crystal	space group	case	experiment	theory	remark	result
stannite copper cadmium germanium selenide	-	+0.8% [100] uniaxial strain	-	PET-OMat-S+D3(BJ) (machine-learned potential)	-	energy relative to the unstrained cell 0.169 meV/atom; uniaxial stress, positive in tension 0.283 GPa
delafossite PdCoO$_{2}$	-	+1.2% shear deformation between [11$\bar{2}$0] and [1$\bar{1}$00]	-	HSE06	-	density of states within about 0.2 eV of the Fermi level 0.078 states/eV per atom
trigonal MoWSi$_{2}$C$_{4}$	P3m1	-	-	PBEsol	-	volume 11.4 Å³ per atom
hexagonal CaCuP	P6$_{3}$/mmc	-	-	HISS	without LO-TO splitting	highest zone-center phonon 298 cm⁻¹
wolframite InTaO4	P2/c	-	volume 11.98 Å³/atom (diffraction)	HSE06	-	volume 12.1 Å³ per atom
monoclinic Ge$_{5}$SSe$_{2}$Te$_{2}$	Cm	-	-	PET-MAD-S 1.6 (machine-learned potential)	-	shear modulus (Hill average) 21.07 GPa; Young's modulus (Hill average) 51.14 GPa; Poisson's ratio (Hill average) 0.213; longitudinal speed of sound in a polycrystal 3.283 km/s; transverse speed of sound in a polycrystal 1.982 km/s; elastic Debye temperature 223.0 K
orthorhombic SrCaPt$_{2}$Cd	Imm2	-	-	PET-MAD-S 1.6 (machine-learned potential)	-	formation energy -0.85 eV per atom
rock-salt cadmium oxide	-	(110) plane strained biaxially by -2.25%	unstrained CdO (Fm-3m): volume 12.95 Å³/atom (diffraction)	PET-OMAD-S (machine-learned potential)	-	volume 12.7 Å³ per atom
15R-zinc sulfide	R3m	(0001) plane strained biaxially by +0.8%	unstrained ZnS (zincblende, F-43m): band gap 3.54 eV (300 K, direct)	HSE06	-	computed smallest direct gap 3.416 eV
cubic NaLuRuH$_{6}$	F$\bar{4}$3m	-	-	r2SCAN	-	volume 9.1 Å³ per atom
Ti4W	I4/m	-	-	HSE06	without LO-TO splitting	highest zone-center phonon 286 cm⁻¹
rhombohedral K$_{3}$Ag$_{3}$Sb$_{2}$	R$\bar{3}$m	-	-	r2SCAN	-	electron effective mass 0.29 electron masses